CdI2, sheet, -2% biaxial strain in its plane by PW91 => ionization energy 6.30 eV
Au7Cu [C2/m] by PBE+D3 (remark: doubtful: it includes the strain energy of another functional's geometry) => ΔEf -0.06 eV per atom
TiSi2TaC4 [P3m1], +1.6% biaxial strain in the (11-20) plane, other dimensions held by PBE => avg. NN distance rNN 1.974 Å, shortest Ti nearest-neighbour distance 2.018 Å, maximum distance from Ti to its first-shell neighbors 2.163 Å
Na2BaSnO4 [P-6m2], on the lattice of Na2PbSnO4 by PBE+D3(BJ) => computed band gap 0.00 eV
Ni3Sn4 [C2/m], under biaxial strain of +1.5% in the (001) plane by PBE => maximum distance from Sn to its first-shell neighbors 3.016 Å, perpendicular strain ε⊥ along the (001) normal -1.276 %
RuRhAl2 [P2/m], P4/mmm order by LDA (remark: doubtful) => density of states within about 0.4 eV of the Fermi energy 0.402 states/eV per atom
Cu2GaAlO4 [P-3m1] by PBEsol => Voigt–Reuss–Hill shear modulus 70.33 GPa, aggregate Young's modulus Y (VRH) 185.9 GPa, single-crystal elastic constant C11 266.9 GPa, single-crystal elastic constant C12 83.56 GPa, single-crystal elastic constant C13 102.6 GPa
rocksalt RbCl by PBEsol+D3 => volume per atom 35.2 Å³ per atom; vs measured: volume = 35.60 Å³/atom (diffraction)